When scandium phosphate (ScPO4) (Cmmm) is calculated with QSGW, the computed band gap is 4.6 eV. When ScPO4 (I41/amd) is measured, the optical gap is 7.0 eV (single crystal, excitonic). When strontium orthogermanate (Sr2GeO4) (I4/mmm) is calculated with LDA, the computed band gap is 2.8 eV. When Bi4Se3O4 (Amm2) is calculated with HSE, the computed band gap is 1.3 eV. We ran HISS on intermetallic LaTi5Al4 (P4/mmm) and found that its computed band gap is 0.0 eV. We ran r²SCAN on intermetallic YMnIr2Al (I-4m2) (remark: not the ground state) and found that its computed band gap is 0.0 eV. When rhodium copper silicide (Rh2CuSi) (P4/mmm) is calculated with vdW-DF3-opt1, the computed band gap is 0.0 eV. When intermetallic VRuRhZn (F-43m) is calculated with HSE (remark: doubtful), the computed band gap is 0.2 eV. When intermetallic Mo2Al (P-3m1) is calculated with MS2, the computed band gap is 0.0 eV.